When GaN2Sc (P4/mmm, #123) is calculated with SevenNet-l3i5 (machine-learned potential), the atomic volume is 10.8 Å³ per atom.
When Sc4GaN5 (C2/m) is calculated with PBE, the transverse elastic wave velocity in the polycrystal is 5.196 km/s and the Debye temperature ΘD from the average sound velocity is 766.5 K.
We ran PBEsol on AgCu2Sn (Pmm2, #25) ([001] axis strained uniaxially by -0.75%) and found that its cell parameter a is 4.427 Å, its lattice parameter b is 5.609 Å, its unit-cell parameter c is 4.952 Å, its volumetric mass density is 9.552 g/cm3, its average nearest-neighbor distance ⟨dNN⟩ is 2.718 Å and its minimum distance from Ag to its nearest neighbors is 2.694 Å.
We ran r2SCAN on Ga3BP4 (R3m) and found that its hole effective mass mh* harmonically averaged over directions is 0.241 mₑ.
When CrSi2 (P6222) is measured, the highest zone-centre phonon is 456 cm⁻¹ (the highest Raman-active mode, at 295 K, by Raman spectroscopy, on a single crystal). We ran LDA on C40 CrSi2 (under biaxial strain of -0.75% in the (0001) plane) (remark: without LO-TO splitting) and found that its highest-frequency Γ mode without LO–TO splitting is 495 cm-1.
When Al3GaS4 (I422, #97) (at 3 GPa) is calculated with PET-OMat-S (machine-learned potential), the atomic volume is 19.5 Å³ per atom.
We ran PBE+D3(BJ) on BiVS4 (P-6m2) (+2.4% uniaxial strain along [1-100]) and found that its electronic DOS in a window of about ±0.2 eV centered on the Fermi energy is 0.760 states/eV per atom, its spin polarization P close to the Fermi level is -18.02 %, its largest single-site spin moment (m_max) is 0.761 μB, its E_strain is 2.925 meV per atom and its uniaxial stress (+ tensile, − compressive) is 1.861 GPa.
We ran LDA on TiVO4 (P-421m) (+1.5% biaxial strain in the (001) plane) and found that its theoretical bandgap is 0.00 eV.
When Ti4MoN5 (R-3m) (+2% biaxial strain in the (0001) plane) is calculated with PBE, the atomic volume is 9.9 Å³ per atom.
We ran PBE on a two-dimensional crystal of Br6CrFe (in-plane εxx = εyy = +1.6%) (remark: not the ground state) and found that its net magnetization is 1.00 Bohr magnetons per atom.
We ran PBEsol on BaMgBiCl (P4/nmm) (at 1 GPa) and found that its atomic volume is 34.1 Å³ per atom.
When a two-dimensional crystal of SSeW (in-plane εxx = εyy = -1%) is calculated with HSE06@PBE, the ionisation energy is 5.49 eV.
When Ba2F12GePb (C2/m, #12) ([010] axis strained uniaxially by -1.5%) is calculated with PW91, the conduction-band effective mass is 1.33 mₑ.
We ran PBE on AuC2O6Ru (R-3, #148) and found that its atomic volume is 11.5 Å³ per atom.
We ran SevenNet-l3i5 (machine-learned potential) on Br6Cs2GeSn (P4/m, #83) (under biaxial strain of +0.8% in the (100) plane) and found that its E_strain is 0.534 meV per atom and its mean in-plane stress σ∥ (positive = tensile) is 0.281 GPa.
As measured, FeLiO7P2 (P21) has a = 4.823, b = 8.081, c = 6.942 Å (powder, diffraction, on the paper's own axes). When FeLiO7P2 (P2_1, #4) ([001] axis strained uniaxially by -2%) is calculated with PBE (remark: not the ground state), the cell parameter a is 4.945 Å, the lattice parameter b is 8.302 Å, the unit-cell parameter c is 6.902 Å, the volumetric mass density is 2.921 g/cm3, the average nearest-neighbor distance ⟨dNN⟩ is 1.612 Å and the minimum distance from P to its nearest neighbors is 1.520 Å.
We ran PBEsol on IrMnTi2 (P4/mmm, #123) and found that its average electron speed at the Fermi level is 3.824 10⁵ m/s.
When WMoS3Se (P3m1) (-1.5% biaxial strain in the (0001) plane) is calculated with SevenNet-l3i5+D3(BJ) (machine-learned potential), the E_strain is 6.528 meV per atom and the mean in-plane stress σ∥ (positive = tensile) is -3.975 GPa.
When C2SiTi (R3m, #160) ([0001] axis strained uniaxially by +1.6%) is calculated with r²SCAN+D3(BJ)-ATM (remark: doubtful), the hole effective mass mh* harmonically averaged over directions is 1.394 mₑ.
We ran PET-OMat-S (machine-learned potential) on Fe4LuO8Sc (C2/m, #12) (remark: not the ground state; without LO-TO splitting) and found that its highest-frequency Γ mode without LO–TO splitting is 643 cm-1.
When Co2FeS4 (Fd-3m, #227) is calculated with PBEsol, the volumetric mass density is 5.247 g/cm3, the average nearest-neighbor distance ⟨dNN⟩ is 2.121 Å, the cell parameter a is 9.144 Å and the ⟨d⟩ from the Fe site to its 4 NNs is 2.077 Å.
When MoS2Se2W (P-3m1, #164) is calculated with PBE+D3(BJ), the atomic volume is 18.6 Å³ per atom.
We ran PBE on SSe5Sn3 (P3m1, #156) (same cell size and shape as Pt3SSe5) and found that its electronic DOS in a window of about ±0.2 eV centered on the Fermi energy is 0.233 states/eV per atom.
Experimentally, unstrained MnCO3 (calcite, R-3c) has an ordered moment of 5 μB (for Mn). We ran PBEsol on rhodochrosite (MnCO3) (R-3c) (+2% biaxial strain in the (10-10) plane) and found that its largest single-site spin moment (m_max) is 4.465 μB, its E_strain is 3.744 meV per atom and its mean in-plane stress σ∥ (positive = tensile) is 3.142 GPa.